Calculated properties

monoclinic CoSi in C2/m, no. 12 | HSE | average DOS within approximately ±0.2 eV of the Fermi level: 0.302 states/eV per atom
tetragonal AlNb2Ti in P42/mmc, no. 131 | GGA-PBEsol | average DOS within approximately ±0.2 eV of the Fermi level: 1.318 states/eV per atom
orthorhombic Al2In3N4As in Imm2, no. 44, (001) in-plane biaxial strain of +1.6% | WC | average DOS within approximately ±0.2 eV of the Fermi level: 0.085 states/eV per atom
tetragonal CoVGe2 in P4/nmm, no. 129, (001) in-plane biaxial strain of -1% | r²SCAN+SOC | average DOS within approximately ±0.2 eV of the Fermi level: 0.695 states/eV per atom
cubic Ga4Mn in Im-3m, no. 229, under +1.5% shear between [110] and [001] | LDA (remark: not the ground state) | average DOS within approximately ±0.2 eV of the Fermi level: 0.539 states/eV per atom | spin polarisation in the vicinity of the Fermi level: 33.95 % | largest single-site spin moment (m_max): 0.442 μB; vs experiment: Ga4Mn (Im-3m): ordered moment 0.8 μB (for Mn, at 1.5 K, by neutron powder diffraction, on a polycrystal)
orthorhombic AgNi in Pmma, no. 51 | PBEsol+SOC | average DOS within approximately ±0.2 eV of the Fermi level: 1.371 states/eV per atom | largest single-site spin moment (m_max): 0.248 μB | maximum absolute site-resolved orbital moment m_orb: 0.033 μB
tetragonal AlPt2Ti in P4/mmm, no. 123, (001) in-plane biaxial strain of -3% | GGA-PBEsol | average DOS within approximately ±0.2 eV of the Fermi level: 0.514 states/eV per atom | average electron speed at the Fermi level: 4.566 10⁵ m/s | average in-plane stress (σxx + σyy)/2 (tensile > 0): -8.236 GPa
tetragonal Pt2Cr2TiTa3 in I4mm, no. 107, lattice fixed to that of Ta3TiMo2Pt2 | r²SCAN | average DOS within approximately ±0.2 eV of the Fermi level: 0.764 states/eV per atom
rhombohedral Cr2NiScO6 in R3, no. 146 | MS-PBEl (remark: not the ground state) | average DOS within approximately ±0.2 eV of the Fermi level: 0.484 states/eV per atom | spin polarisation in the vicinity of the Fermi level: 100 % | largest single-site spin moment (m_max): 2.674 μB
tetragonal Al2Fe6N in P4/mmm, no. 123 | r²SCAN | average DOS within approximately ±0.2 eV of the Fermi level: 0.571 states/eV per atom | spin polarisation in the vicinity of the Fermi level: -47.16 % | largest single-site spin moment (m_max): 2.657 μB
IrAgCu2Al4 in P3m1, +0.8% uniaxial strain along [0001] | MN12-L | average DOS within approximately ±0.2 eV of the Fermi level: 0.222 states/eV per atom
monoclinic AuCuNiSr in Pm, no. 6, under biaxial strain of +1% in the (100) plane, other dimensions fixed | LDA | average DOS within approximately ±0.2 eV of the Fermi level: 0.454 states/eV per atom | energy difference ΔE with respect to the unstrained lattice: 2.327 meV/atom | average in-plane stress (σxx + σyy)/2 (tensile > 0): 1.799 GPa
tetragonal GaZnMn2 in P4/mmm, no. 123 | GGA-PBEsol | average DOS within approximately ±0.2 eV of the Fermi level: 0.535 states/eV per atom | average electron speed at the Fermi level: 3.824 10⁵ m/s | spin polarisation in the vicinity of the Fermi level: -34.17 % | largest single-site spin moment (m_max): 2.621 μB
tetragonal PdUAs2 in P4/nmm, no. 129 | optB88-vdW | average DOS within approximately ±0.2 eV of the Fermi level: 1.259 states/eV per atom | spin polarisation in the vicinity of the Fermi level: 74.22 % | largest single-site spin moment (m_max): 1.348 μB; vs experiment: ordered moment 1.69 μB (for U, at 8.7 K, by neutron diffraction)
La2PtAs2 in P63/mmc, +3% biaxial strain in the (0001) plane, other dimensions held | HSE | average DOS within approximately ±0.2 eV of the Fermi level: 0.047 states/eV per atom
monoclinic Mo2La2C3 in C2/m, no. 12, lattice fixed to that of Y2Mo2C3 | r²SCAN | average DOS within approximately ±0.2 eV of the Fermi level: 0.407 states/eV per atom
tetragonal Ni3CoRu6 in P4mm, no. 99, under biaxial strain of -3.6% in the (001) plane, other dimensions fixed | SOGGA | average DOS within approximately ±0.2 eV of the Fermi level: 1.233 states/eV per atom | spin polarisation in the vicinity of the Fermi level: -3.13 %
Fe2Pt2Ni3 in Cmmm, -0.5% uniaxial strain along [100] | r²SCAN | average DOS within approximately ±0.2 eV of the Fermi level: 0.730 states/eV per atom | spin polarisation in the vicinity of the Fermi level: -61.86 % | largest single-site spin moment (m_max): 2.914 μB
orthorhombic Co5RuW2 in Amm2, no. 38, uniaxial ε_[010] = +3%, ε⊥ = 0 | GGA-PBEsol | average DOS within approximately ±0.2 eV of the Fermi level: 0.933 states/eV per atom | energy difference ΔE with respect to the unstrained lattice: 16.12 meV/atom | σ (uniaxial, tension positive): 14.15 GPa
HgAsP in I212121 | PBEsol+D3 | average DOS within approximately ±0.2 eV of the Fermi level: 0.106 states/eV per atom
orthorhombic AgPt2PdO6 in Cmmm, no. 65 | GGA-PBEsol | average DOS within approximately ±0.2 eV of the Fermi level: 0.367 states/eV per atom
rhombohedral Sn4CuAu2 in R-3m, no. 166, lattice fixed to that of Au2AgSn4 | r²SCAN | average DOS within approximately ±0.2 eV of the Fermi level: 0.406 states/eV per atom
tetragonal MoTa6 in I4/mmm, no. 139, external pressure of 6 GPa | GGA-PBEsol | average DOS within approximately ±0.2 eV of the Fermi level: 1.123 states/eV per atom
orthorhombic Co5Ge3 in Cmmm, no. 65, (010) in-plane biaxial strain of -1.2% | GAM | average DOS within approximately ±0.2 eV of the Fermi level: 0.750 states/eV per atom | spin polarisation in the vicinity of the Fermi level: -35.81 % | largest single-site spin moment (m_max): 0.895 μB